DFT results

* monoclinic AlSe3Y (space group C2/m, #12): DFT (r2SCAN) static dielectric constant 12.8
* triclinic Lu2O9Zr3 (space group P1, #1): DFT (r2SCAN) static dielectric constant 32.6
* rhombohedral KNaNb2O6 (space group R3, #146): r2SCAN+rVV10 static dielectric constant 48.3; vs observed: K0.5Na0.5NbO3 (alloy, Amm2): static permittivity = 420 (ceramic, at 1 kHz, hot-pressed)
* trigonal Be2F5K (space group P321, #150): r2SCAN+rVV10 static dielectric constant 4.8
* tetragonal BiClO2Pb (space group P4/mmm, #123): DFT (r2SCAN) static dielectric constant 29.3
* tetragonal F4NaY (space group P4/mmm, #123): DFT (r2SCAN) static dielectric constant 7.4
* triclinic C4CuN3 (space group P1, #1): r2SCAN+D4 static dielectric constant 5.0
* CsSbB6O12 (space group R3): r2SCAN+rVV10 static dielectric constant 4.3
* inverse spinel Mg2O4Sn (space group Imma, #74): DFT (r2SCAN) static dielectric constant 8.1; vs observed: Mg2O4Sn (alloy, Fd-3m): static permittivity = 7.6 (microwave cavity)
* orthorhombic AuGaO3 (space group Pmma, #51): r2SCAN+rVV10 static dielectric constant 9.7
* orthorhombic Li3NbO4 (space group Pmn21, #31): DFT (PBEsol) static dielectric constant 6.9; vs observed: Li3NbO4 (I-43m): static permittivity = 15.8 (ceramic, at microwave frequency, sintered at 930 C for 2 h)
* tetragonal O3Pr2 (space group P-4m2, #115): DFT (r2SCAN) static dielectric constant 21.7; vs observed: O3Pr2 (phase not stated): static permittivity = 30 (approximate value, crystalline)